First-principles data

Formula & Symmetry & System & lab value & Method & Calculated band gap [eV] \\
\hline
Na2SICl3Br2 & Fmm2 & - & - & PBEsol+D3(BJ) & 1.10 \\
WMo$_2$Al & #131 & - & - & r2SCAN-L & 0.00 \\
Ir$_3$Li & #123 & on the lattice of Ir3Zn & - & DFT-HSE06 & 0.00 \\
Al$_4$BP$_5$ & #160 & on the lattice of Al4BAs5 & - & DFT-r2SCAN & 1.06 \\
TiNbN$_2$ & #25 & - & - & r2SCAN+SOC & 0.00 \\
W2GeSi3 & Amm2 & - & - & DFT-HSE06 & 0.00 \\
Hg2Al & P63mc & - & - & rMS-RPBEl & 0.00 \\
A15 V$_3$Sn & - & - & band gap = 0 eV (a metal, no gap) & DFT-r2SCAN & 0.00 \\
Cu$_2$CdGeSe$_3$Te & #8 & +1% uniaxial strain along [010], other dimensions held & - & TPSS & 0.00 \\
CaPdTe & I41md & - & - & DFT-r2SCAN & 0.00 \\
GaCl2Br & C2/m & at 6 GPa & - & HSE06+D3 & 5.10 \\
SrPb$_2$Bi & #123 & +1.6% biaxial strain in the (110) plane, other dimensions held & - & sX-LDA & 0.00 \\